Mg2La3Au3Sn in Amm2; vdW-DF-cx (remark: doubtful: it includes the strain energy of another functional's geometry); E$_{form}$: -0.7 eV/atom
Nb$_4$InC$_2$P in P$\bar{6}$m2; SevenNet-0 (machine-learned potential); E$_{form}$: -0.6 eV/atom
AuSbTe in C2/c; HSE06; E$_{form}$: -0.1 eV/atom
V2CS in R-3m; SG4 (remark: doubtful: it includes the strain energy of another functional's geometry); E$_{form}$: -0.8 eV/atom
α-NaHg; LDA (remark: doubtful: it includes the strain energy of another functional's geometry); E$_{form}$: -0.3 eV/atom [experiment: formation enthalpy -47.3 kJ/mol, or -0.245 eV/atom (powder, 291 K, calorimetry)]
Co2PtAl3 in P4/mmm; GGA-PBEsol; E$_{form}$: -0.7 eV/atom
Gd$_3$Ni$_3$Al$_2$Ga in Amm2; r²SCAN (remark: doubtful: it includes the strain energy of another functional's geometry); E$_{form}$: -0.6 eV/atom
Ba4ZnAg3Pb4 in Imm2; GGA-PBEsol; E$_{form}$: -0.4 eV/atom
Bi$_4$Te$_3$S$_3$ in Pmn2$_1$; MACE-MPA-0 (machine-learned potential) (remark: doubtful: it includes the strain energy of another functional's geometry); E$_{form}$: -0.2 eV/atom
W2VMoS2Te5Se in P1; r2SCAN+D3(BJ); E$_{form}$: -0.4 eV/atom
TaNb$_3$Ru$_{12}$ in Im$\bar{3}$m; PET-MAD-S 1.6 (machine-learned potential); E$_{form}$: -0.2 eV/atom
Hf$_3$TaSb$_4$ in R3; r2SCAN+SOC; E$_{form}$: -0.5 eV/atom
Ag$_4$Cu$_3$ in I4/mmm; GGA-PBEsol; E$_{form}$: 0.0 eV/atom
BaSr3Sb2O in I4mm; SevenNet-l3i5 (machine-learned potential); E$_{form}$: -1.6 eV/atom
CsS in P-62m; GGA-PBEsol; E$_{form}$: -1.0 eV/atom
Ti2Ga in Cmcm; r2SCAN+SOC (remark: doubtful: it includes the strain energy of another functional's geometry); E$_{form}$: -0.4 eV/atom [experiment: Ti2Ga (P63/mmc): formation enthalpy -117 kJ/mol (give or take 0.015, by high-temperature direct synthesis calorimetry)]
TiNbMo$_2$N$_4$ in P$\bar{6}$m2; GGA-PBEsol; E$_{form}$: -1.0 eV/atom
BaVN$_3$ in Cmcm; r²SCAN (remark: doubtful: it includes the strain energy of another functional's geometry); E$_{form}$: -1.0 eV/atom
B-tantalum pentoxide; SevenNet-l3i5+D3(BJ) (machine-learned potential); E$_{form}$: -2.8 eV/atom [experiment: Ta2O5 (phase not stated): formation enthalpy -2060 kJ/mol, or -3.05 eV/atom]
ScAlTa2O8 in P1; GGA-PBEsol; E$_{form}$: -3.1 eV/atom
tetragonal ordered K0.25Rb0.75Cl2F in I4/mmm; PET-MAD-S 1.6+D3(BJ) (machine-learned potential); E$_{form}$: -1.6 eV/atom
Cd$_4$ZnO$_5$ in R3m; GGA-PBEsol; E$_{form}$: -1.1 eV/atom
CdGaSbSe in R3m; HSE06; E$_{form}$: -0.5 eV/atom
HfNbIn in I4mm; OFR2 (remark: doubtful: it includes the strain energy of another functional's geometry); E$_{form}$: -0.1 eV/atom